First-principles data

- Th2SbN2 (I4/mmm), at a pressure of 2 GPa: r2SCAN volume 22.2 Å³/atom [measured: Th2SbN2 (I4/mmm) at ambient pressure: volume 22.25 Å³/atom (diffraction)]
- GaSe, sheet, uniaxial strain of +3% in the sheet plane, transverse to the shortest primitive vector: HSE06@PBE electron affinity 3.96 eV
- ordered ZnTe0.75Se0.25 (P-43m): PET-OMat-S+D3(BJ) (machine-learned potential) formation energy -0.44 eV/atom
- InYAl2N4 (Pmm2): PBE lowest optical phonon at the zone centre (negative if imaginary) -332.9 cm⁻¹
- CoV3 (Pm-3n): WC (remark: doubtful) density of states within about 0.2 eV of the Fermi level 0.758 states/eV per atom
- K3P (P63/mmc), +3.6% shear strain between [1-100] and [0001]: PBE0 computed smallest direct gap 1.596 eV
- NbTaO5 (Pm): PBEsol lattice constant a 3.839 Å, lattice constant b 3.852 Å, lattice constant c 6.772 Å, density 6.103 g/cm³, mean distance to the nearest neighbour 1.921 Å, β of the conventional cell 106.0 °
- rock-salt AgCl (Fm-3m), -0.5% biaxial strain in the (001) plane: GW (G0W0 from LDA) computed band gap 2.30 eV [measured: unstrained AgCl (Fm-3m): band gap 3.28 eV]
- TaLiO3 (Pm-3m): PBE computed smallest direct gap 3.206 eV [measured: TaLiO3 (R3c): smallest direct gap 4.9 eV (298 K)]
- Ga2BAs3 (P3m1), -1% biaxial strain in the (0001) plane: MACE-MPA-0 (machine-learned potential) volume 20.2 Å³/atom
- CuLi2F4 (P21/c): PBE volume 10.3 Å³/atom
- Sn3ZrS8, sheet, biaxially strained in plane by -1.2%: HSE06 ionization potential 7.22 eV